Simulation summary

formula	symmetry	case	measured	method	remark	result
L10 NiFe	P4/mmm	at 5 GPa	NiFe (P4/mmm) at ambient pressure: volume = 11.49 Å³/atom (diffraction)	SevenNet-l3i5 (machine-learned potential)	-	cell volume per atom 11.0 Å³/atom
Cd2MgSSe2	I-4m2	-	-	PBE	doubtful	static dielectric constant κ 9.5
SnSiO4	Imm2	-	-	HSE06@PBE	-	calculated VBM–CBM gap 4.62 eV
KLaTi2O6	P4/mmm	-	-	PBEsol	-	cell volume per atom 11.8 Å³/atom
sodium plumbite	C2/c	-	-	PBE+rVV10L	-	CBM effective mass 0.78 mₑ
AlInGa2O6	R3	on the lattice of ScInGa2O6	-	mBJ	-	calculated smallest valence-to-conduction band gap at the same k-point 4.039 eV
MgCd2GeO4	P3m1	-	-	LDA	-	electronic DOS in a window of about ±0.2 eV centered on the Fermi energy 0.111 states/eV per atom
BiSbSeTe2	-	two-dimensional (2D) nanosheet	-	MACE-MPA-0+D3(BJ) (machine-learned potential)	-	enthalpy of formation -0.17 eV atom⁻¹
cubic vanadium nitride	-	-	formation enthalpy = -52 kcal/mol (298 K)	PBE	-	enthalpy of formation -1.00 eV atom⁻¹
monoclinic NaOH	P21/m	+2% biaxial strain in the (001) plane	-	PBE	-	CBM effective mass 0.48 mₑ
Ga3AsSb2	I-4m2	-1.2% uniaxial strain along [001]	-	r²SCAN	-	cell volume per atom 26.6 Å³/atom
α-alane	-	-	-	WC	without LO-TO splitting	highest Γ-point phonon frequency 1878 cm^-1